Simulation summary

## trigonal ZrSSe (P3m1), uniaxial strain ∥ [11-20]: +2.4%, transverse dimensions constant
GW (G₀W₀@PBE) results
calculated smallest direct gap: 1.854 eV

## trigonal TaNbMo (P3m1), with the lattice vectors of TaWMo
r2SCAN+rVV10 results
density of states within about 0.2 eV of the Fermi level: 0.875 states/eV per atom
mean Fermi velocity: 5.017 10⁵ m/s

## MgZn5Se3Te3 (P3m1)
PBE+U results
volume: 27 Å³ per atom

## PbSn2O3 (P4/nmm), +1.5% uniaxial strain along [001]
LDA results
energy relative to the unstrained cell: 0.377 meV/atom
uniaxial stress, positive in tension: 0.453 GPa

## tetragonal CsRbPb2Br6 (P4/mmm)
PBE results
remark: doubtful: it includes the strain energy of another functional's geometry
energy of formation: -1.4 eV per atom

## monoclinic Ir3PdGeSi3 (Pm)
PET-OMat-S (machine-learned potential) results
bulk modulus: 181 GPa

## tetragonal TiVZn6 (P4/mmm), +1.5% uniaxial deformation along [110]
PW91 results
density of states within about 0.2 eV of the Fermi level: 0.668 states/eV per atom

## trigonal Ge2SbGaTe5 (P3m1), (0001) plane strained biaxially by +3%
rev-vdW-DF2 results
lattice constant a: 4.320 Å
lattice constant c: 16.15 Å
density: 6.199 g/cm³
mean distance to the nearest neighbour: 2.959 Å
shortest distance from Ga to its first shell of neighbours: 2.826 Å
longest distance from Ga to its first shell of neighbours: 3.111 Å

## chalcopyrite LiGaSe2
PET-OMat-S (machine-learned potential) results
elastic constant C44: 26.74 GPa
Poisson's ratio (Hill average): 0.278
longitudinal speed of sound in a polycrystal: 3.855 km/s
transverse speed of sound in a polycrystal: 2.138 km/s
elastic Debye temperature: 245.7 K

## cubic ThFe2 (Fd-3m), under an applied pressure of 9 GPa
PBEsol results
volume: 15 Å³ per atom
lab value: ThFe2 (I4/mmm) at ambient pressure: volume = 26.69 Å³/atom (diffraction)

## Ge4SSe3 (Pm), +1% uniaxial strain along [010], other dimensions held
LDA results
calculated smallest direct gap: 0.906 eV

## trigonal LaBiLu2O6 (P-3m1)
vdW-DF2 results
remark: doubtful: it includes the strain energy of another functional's geometry
energy of formation: -3.2 eV per atom